DFT results

formula  space group  case  functional  remark  result  experiment
C4H5N3Se  P-1  on the lattice of C4H5N3S  r²SCAN+D3(BJ)  doubtful  directionally averaged hole effective mass (harmonic mean) 2.866 m0  -
CuMgRbTe2  I-4m2  uniaxial strain ∥ [110]: +3%  LDA  -  me* 0.15 m0  -
C14H12F12I2N2  P-1  at 2 GPa  HSE06+D3(BJ)  -  V/N 11 Å³ per atom  C14H12F12I2N2 (P-1) at ambient pressure: volume = 12.08 Å³/atom (90 K, diffraction)
Ca3F18GeSn2  R32  -  PBEsol  -  calculated energy band gap 5.5 eV  -